DFT results

We ran HSE06 hybrid DFT on Ce2GeO2 (space group I4/mmm) and found that its computed band gap is 0.00 eV.
We ran r2SCAN meta-GGA on cubic Pb(BH4)2 (space group Pa-3, cubic) and found that its computed band gap is 3.93 eV.
When orthorhombic BaGaSbO (space group Pmn21, orthorhombic) is calculated with r2SCAN meta-GGA, the computed band gap is 1.21 eV.
When monoclinic Cs2PoO3 (space group P21/c, monoclinic) is calculated with an optimally tuned hybrid with spin-orbit coupling, the computed band gap is 5.25 eV.
When rhombohedral AcScO3 (space group R-3c, rhombohedral) is calculated with HSE06 hybrid DFT, the computed band gap is 5.74 eV.
We ran r2SCAN meta-GGA on tetragonal NbCu2Ga5 (space group I4/mmm, tetragonal) and found that its computed band gap is 0.00 eV.
When orthorhombic AgBiSnS3 (space group Pmn21, orthorhombic) is calculated with HSE06 hybrid DFT, the computed band gap is 1.34 eV.
We ran DD-RSH-CAM with spin-orbit coupling on monoclinic InSbS2 (space group Pc, monoclinic) and found that its computed band gap is 0.81 eV.
We ran r²SCAN+rVV10 on cubic KClO4 (space group F-43m, cubic) and found that its computed band gap is 5.93 eV. Experimentally, KClO4 (Pnma) has a band gap of 6.0 eV (approximate value).
We ran G0W0 with spin-orbit coupling on orthorhombic Cs2P2S6 (space group Immm, orthorhombic) and found that its computed band gap is 3.96 eV.
We ran HSE06 hybrid DFT on triclinic ZnP3S3 (space group P-1, triclinic) and found that its computed band gap is 1.64 eV.
We ran DD-r²SCANH with spin-orbit coupling on monoclinic Zr3TiGe2O12 (space group C2, monoclinic) and found that its computed band gap is 5.69 eV.
We ran HSE06 hybrid DFT on orthorhombic Na2SiP2 (space group Ibam, orthorhombic) and found that its computed band gap is 1.58 eV.
When orthorhombic KInCl2 (space group Cmcm, orthorhombic) is calculated with HSE06 hybrid DFT, the computed band gap is 1.90 eV.
We ran DD-RSH-CAM with spin-orbit coupling on orthorhombic TlIn3Br4 (space group Amm2, orthorhombic) and found that its computed band gap is 1.82 eV.
We ran HSE06 hybrid DFT on trigonal LuCu4Se2I3 (space group P3m1, trigonal) and found that its computed band gap is 1.74 eV.
When Na2NbVN4 (space group P4mm) is calculated with HSE06 hybrid DFT, the computed band gap is 0.73 eV.
When orthorhombic HfGeTe4 (space group Cmc21, orthorhombic) is calculated with HSE06 hybrid DFT, the computed band gap is 0.82 eV. Measurements on it find an optical gap of 0.6 eV (assuming an indirect gap, at room temperature, from a Tauc plot of absorption).
When tetragonal AgLaOTe (space group P4/nmm, tetragonal) is calculated with DFT (PBE), the computed band gap is 1.50 eV.
We ran HSE06 hybrid DFT on cubic K3TeF (space group Pm-3m, cubic) and found that its computed band gap is 3.37 eV.
We ran HSE06 hybrid DFT on tetragonal CaLaAlO4 (space group I4mm, tetragonal) and found that its computed band gap is 4.48 eV.
When tetragonal Na2HgSnTe4 (space group I-4, tetragonal) is calculated with r²SCAN+rVV10, the computed band gap is 1.27 eV.
When trigonal YOF is calculated with HSE06 hybrid DFT, the computed band gap is 6.64 eV. Experimentally, it has a band gap of 7.2 eV (powder).
We ran HSE06 hybrid DFT on orthorhombic BiSeCl (space group Pnma, orthorhombic) and found that its computed band gap is 2.03 eV.